Calculated properties

GGA-PBE predicts that CoNi2Si6 [P-3m1, #164] has a lattice constant a of 3.803 angstrom, a lattice parameter c of 9.414 angstrom, a theoretical density of 4.857 g/cm^3 and an average nearest-neighbor distance of 2.314 angstrom. GGA-PBEsol gives F2HfN2V [Pm, #6] a lattice constant a of 4.774 angstrom, a b of 3.180 angstrom, a lattice parameter c of 4.810 angstrom, a theoretical density of 6.720 g/cm^3, an average nearest-neighbor distance of 1.970 angstrom and a conventional unit-cell parameter β of 90.27 degrees. GGA-PBE predicts that Al2BiLaO6 [R32, #155] has a lattice constant a of 5.413 angstrom, a lattice parameter c of 13.14 angstrom, a theoretical density of 7.438 g/cm^3, an average nearest-neighbor distance of 2.028 angstrom, a minimum first-shell distance around O of 1.922 angstrom and a maximum first-shell bond length around oxygen of 1.933 angstrom. GGA-PBE gives NdO3Y [P3m1, #156] a lattice constant a of 3.738 angstrom, a lattice parameter c of 6.013 angstrom, a theoretical density of 6.415 g/cm^3, an average nearest-neighbor distance of 2.323 angstrom, a minimum first-shell distance around Y of 2.222 angstrom and a maximum first-shell bond length around yttrium of 2.287 angstrom. r²SCAN gives ScCuSTe [Pmm2] (-1% uniaxial strain along [001]) a lattice constant a of 4.041 angstrom, a b of 4.817 angstrom, a lattice parameter c of 4.445 angstrom, a theoretical density of 5.146 g/cm^3, an average nearest-neighbor distance of 2.460 angstrom and a minimum first-shell distance around S of 2.327 angstrom. GGA-PBEsol gives β-NaFeO2-type MgN2Si (biaxial ε∥ = +2.4%, (010) plane) a lattice constant a of 5.403 angstrom, a b of 6.349 angstrom, a lattice parameter c of 5.114 angstrom, a theoretical density of 3.045 g/cm^3, an average nearest-neighbor distance of 1.837 angstrom and a minimum first-shell distance around Si of 1.746 angstrom. In the lab, MgN2Si (Pna21) shows a = 5.272, b = 6.473, c = 4.986 Å (300 K, time-of-flight neutron powder diffraction, on the paper's own axes). In the lab, unstrained MgN2Si (Pna21) shows a density of 3140 kg/m³ (ceramic, 300 K). GGA-PBE gives PbTe2Zn [I4/mcm, #140] (P = 8 GPa) a lattice constant a of 7.641 angstrom, a lattice parameter c of 6.866 angstrom, a theoretical density of 8.745 g/cm^3, an average nearest-neighbor distance of 2.811 angstrom, a minimum first-shell distance around Te of 2.657 angstrom and a maximum first-shell bond length around tellurium of 2.657 angstrom. GGA-PBE predicts that HfZrTi2Si4 [Pm] (+1.5% uniaxial strain along [001]) has a lattice constant a of 5.150 angstrom, a b of 3.696 angstrom, a lattice parameter c of 6.882 angstrom, a theoretical density of 6.058 g/cm^3, an average nearest-neighbor distance of 2.542 angstrom and a minimum first-shell distance around Hf of 2.664 angstrom. GGA-PBEsol predicts that ordered ZnSe0.8Te0.2 [I-4m2, #119] has a lattice constant a of 4.057 angstrom, a lattice parameter c of 28.52 angstrom, a theoretical density of 5.451 g/cm^3 and an average nearest-neighbor distance of 2.467 angstrom. GGA-PBEsol gives InTaN2O [C2/m] (at 6 GPa) a lattice constant a of 7.665 angstrom, a b of 7.786 angstrom, a lattice parameter c of 5.340 angstrom, a theoretical density of 9.588 g/cm^3, an average nearest-neighbor distance of 2.042 angstrom and a minimum first-shell distance around Ta of 2.010 angstrom. GGA-PBEsol predicts that ordered Cd0.5Zn0.5WO4 [P2, #3] (biaxial ε∥ = +1.5%, (100) plane) has a lattice constant a of 4.763 angstrom, a b of 5.930 angstrom, a lattice parameter c of 5.080 angstrom, a theoretical density of 7.796 g/cm^3, an average nearest-neighbor distance of 1.899 angstrom and a minimum first-shell distance around O of 1.798 angstrom. GGA-PBE gives CoCuPt [P3m1, #156] (biaxial ε∥ = +3%, (0001) plane) a lattice constant a of 2.756 angstrom, a lattice parameter c of 6.242 angstrom, a theoretical density of 12.85 g/cm^3, an average nearest-neighbor distance of 2.562 angstrom, a minimum first-shell distance around Co of 2.530 angstrom and a maximum first-shell bond length around cobalt of 2.756 angstrom.